Calculated properties

## CdTe, (111) in-plane biaxial strain of +2%
DFT-PBE results
strain-induced change in total energy: 5.339 meV atom⁻¹
mean in-plane stress σ∥ (positive = tensile): 1.250 GPa

## TiSiO4 (space group Cmmm)
SCAN results
remark: doubtful: it includes the strain energy of another functional's geometry
ΔHf: -3.11 eV/atom

## CrO (space group P42/mmc), +1.6% biaxial strain in the (001) plane, other dimensions held
DFT-r2SCAN results
avg. NN distance rNN: 2.008 Å
shortest center-to-vertex distance in the Cr coordination polyhedron: 2.008 Å
maximum first-shell Cr–neighbour separation r_max: 2.008 Å

## InSbOF5 (space group C2/m)
DFT-PBEsol results
unit-cell edge length a: 9.367 Å
b: 7.068 Å
unit-cell parameter c: 8.379 Å
theoretical density: 4.553 g/cm³
avg. NN distance rNN: 1.983 Å
∠(a, c) of the conventional cell: 113.9 °

## ordered ScGa0.5Al0.5O3 (space group P-6m2)
DFT (LDA) results
reciprocal of the direction-averaged inverse hole effective mass: 1.103 m_e
G_VRH: 99.34 GPa
E_VRH: 258.4 GPa
single-crystal elastic constant C11: 338.4 GPa
single-crystal elastic constant C12: 165.7 GPa

## HfN (space group P6_3/mmc)
DFT-PBE results
lowest q = 0 optical phonon frequency ν_opt (minus sign if imaginary): 121.3 cm⁻¹

## LaMnRuSi2 (space group I-4m2), +1.5% uniaxial strain along [100]
DFT-r2SCAN results
average DOS within approximately ±0.2 eV of the Fermi level: 0.313 states/eV per atom
spin polarization near EF: 25.06 %
largest local magnetic moment (spin contribution): 3.116 μ_B

## NiIr2Si6 (space group Immm)
MACE-MPA-0 (machine-learned potential) results
bulk modulus K: 174 GPa

## O3-type CrNaO2
DFT-PBEsol results
mean atomic volume: 10.2 A^3/atom

## NiCo5 (space group P2/m)
r2SCAN+rVV10 results
average DOS within approximately ±0.2 eV of the Fermi level: 0.886 states/eV per atom
spin polarization near EF: -70.41 %
largest local magnetic moment (spin contribution): 1.911 μ_B

## PdCo (space group P-6m2)
DFT-PBEsol results
ΔHf: 0.11 eV/atom

## WNiPb2O6 (space group Fm-3m)
DFT-r2SCAN results
magnetization M: 0.00 μB per atom

## Zn2BeS2Se (space group P3m1)
HSE06@PBE results
calculated minimum direct band gap: 3.077 eV

## TlYTe2 (space group I4/mcm)
PET-OMAD-S (machine-learned potential) results
remark: doubtful: the cell is unstable against strain in DFT
single-crystal elastic constant C11: 35.79 GPa
single-crystal elastic constant C12: 12.63 GPa
single-crystal elastic constant C13: 18.82 GPa
single-crystal elastic constant C33: 73.78 GPa
single-crystal elastic constant C44: -28.66 GPa

## Zr2S3Se (space group P3m1)
rev-vdW-DF2 results
mean atomic volume: 23.1 A^3/atom

## LiNb2AgO6 (space group R32), +2% uniaxial strain along [0001], other dimensions held
DFT-PBE results
calculated minimum direct band gap: 1.335 eV

## TaMoS2Se2 (space group P3m1), +3% biaxial strain in the (0001) plane
optB88-vdW results
remark: doubtful: the average over energy may be far from the value at the Fermi level itself, and can even change the other way
average DOS within approximately ±0.4 eV of the Fermi level: 0.382 states/eV per atom

## MnFe2Ni3 (space group C2/m), -1.5% biaxial strain in the (100) plane
DFT-r2SCAN results
magnetization M: 1.82 μB per atom

## Cs4Au6S5 (space group P31m), +1.5% uniaxial strain along [0001], other dimensions held
DFT-r2SCAN results
remark: without LO-TO splitting
maximum zone-center phonon frequency (no LO-TO splitting): 349 cm⁻¹

## NbSiC2 (space group Pm)
PET-MAD-S 1.6 (machine-learned potential) results
G_VRH: 94.50 GPa
E_VRH: 244.8 GPa
Poisson's ratio from the Hill-averaged bulk and shear moduli: 0.295
longitudinal sound velocity vl (polycrystalline): 8.143 km s⁻¹
transverse wave speed cT in a polycrystalline solid: 4.388 km s⁻¹
Debye temperature (elastic): 632.4 K

## Ti2HfPb3O9 (space group P4mm)
DFT-PBE results
remark: doubtful: it includes the strain energy of another functional's geometry
ΔHf: -2.37 eV/atom

## Co (space group Im-3m)
DFT-PBE results
average DOS within approximately ±0.2 eV of the Fermi level: 1.424 states/eV per atom
mean Fermi velocity ⟨vF⟩: 3.333 10⁵ m/s
spin polarization near EF: -79.64 %
largest local magnetic moment (spin contribution): 1.774 μ_B
observed: Co (Im-3m): ordered moment = 1.7 μB (film, for Co)

## HfBaS3 (space group P3m1)
GW (G₀W₀@PBE) results
calculated Eg: 2.46 eV

## FeCo3 (space group Pm-3m)
DFT-PBEsol results
Debye temperature (elastic): 495.9 K